CsCl-type AlIr
functional: DFT (PBEsol)
modulus of rigidity (Hill average): 115.3 GPa
isotropic Young's modulus in the Voigt–Reuss–Hill (VRH) scheme: 299.4 GPa
second-order elastic constant C11: 362.8 GPa
second-order elastic constant C12: 189.9 GPa
second-order elastic constant C44: 139.8 GPa
isotropic Poisson ratio (VRH): 0.298

rhombohedral trinickel disulphide
functional: DFT (PBEsol)
electronic DOS in a window of about ±0.2 eV centered on the Fermi energy: 0.387 states/eV per atom
modulus of rigidity (Hill average): 62.12 GPa
isotropic Young's modulus in the Voigt–Reuss–Hill (VRH) scheme: 163.5 GPa
second-order elastic constant C11: 244.4 GPa
second-order elastic constant C12: 135.4 GPa
second-order elastic constant C13: 84.39 GPa

hexagonal Cu2TaHf (space group P-6m2, #187)
functional: vdW-DF-cx
electronic DOS in a window of about ±0.2 eV centered on the Fermi energy: 0.823 states/eV per atom
Fermi velocity averaged over the Fermi surface: 2.880 10⁵ m/s

NaCl-type barium monosulfide, -2% biaxial strain in the (001) plane
functional: DFT (PBEsol)
remark: doubtful
electron effective mass: 0.40 m₀

Si4GeC3 (space group P-43m)
functional: PET-OMAD-S (machine-learned potential)
cell volume per atom: 12.6 Å³ per atom

K4HI3 (space group Pm-3m)
functional: DFT (PBEsol)
electron effective mass: 0.62 m₀

tetragonal Al2InP2Sb (space group I-4m2, #119)
functional: PET-OMAD-S (machine-learned potential)
remark: without LO-TO splitting
highest Γ-point phonon frequency: 388 cm^-1

rhombohedral cadmium selenite (space group R-3c, #167)
functional: DFT-LDA
cell volume per atom: 13.9 Å³ per atom
observed: CdSeO3 (Pnma): volume = 13.43 Å³/atom (298 K, diffraction)

tetragonal MoWGe2Si2 (space group P4/mmm, #123)
functional: r2SCAN meta-GGA
cell volume per atom: 14.2 Å³ per atom

SrSi (space group Cmcm), on the lattice of BaSi
functional: DFT (PBEsol)
remark: doubtful
Fermi velocity averaged over the Fermi surface: 3.686 10⁵ m/s

L11 PtCu (space group R-3m), at 3 GPa
functional: DFT (PBE)
electronic DOS in a window of about ±0.2 eV centered on the Fermi energy: 0.425 states/eV per atom
Fermi velocity averaged over the Fermi surface: 7.421 10⁵ m/s

gallium(III) antimonide-I, +2% biaxial strain in the (001) plane, other dimensions held
functional: DFT (PBEsol)
strain energy: 7.054 meV per atom